| Formula | Space group | System | Theory | Volume per atom [A^3/atom] | measured |
|---|---|---|---|---|---|
| Ti5TaN6 | C2/m | - | r2SCAN+rVV10 | 9.6 | - |
| rhombohedral Bi2Te3 | R-3m | - | r2SCAN meta-GGA | 36.5 | volume 33.87 Å³/atom (diffraction) |
| Ag2CdSiO4 | Pc | - | r2SCAN meta-GGA | 14.1 | - |
| LuN | Fm-3m | - | r2SCAN meta-GGA | 13.4 | volume 13.53 Å³/atom (diffraction) |
| Zr2Co2In | P4/mbm | - | r2SCAN meta-GGA | 17.4 | - |
| Tm4N3S | R-3m | - | HSE06 hybrid DFT | 15.1 | - |
| Cd4ZnTe5 | I-4m2 | - | r2SCAN+rVV10 | 33.3 | - |
| HfSi | Fm-3m | - | r2SCAN meta-GGA | 19.1 | HfSi (Pnma): volume 16.97 Å³/atom (diffraction) |
| MgSb2Se4 | Cmc21 | - | r2SCAN+rVV10 | 26.9 | - |
| CaAl2Ge2 | P-3m1 | - | r2SCANh | 21.5 | volume 21.68 Å³/atom (293 K, diffraction) |
| matlockite PbClF | - | - | r2SCAN+rVV10 | 20.0 | volume 20.40 Å³/atom (diffraction) |
| FeZrF6 | R-3 | - | r2SCAN+rVV10 | 13.8 | - |
| BiInSe3 | Pnma | - | r2SCAN+rVV10 | 27.4 | - |
| TaMo8 | I4/mmm | - | r2SCAN meta-GGA | 15.9 | - |
| AuIn31Te16Se32 | P1 | nonmagnetic calculation | r2SCAN+rVV10 | 33.7 | - |
| T2-MgAl2C2 | - | - | r2SCAN meta-GGA | 11.3 | volume 11.49 Å³/atom (298 K, diffraction) |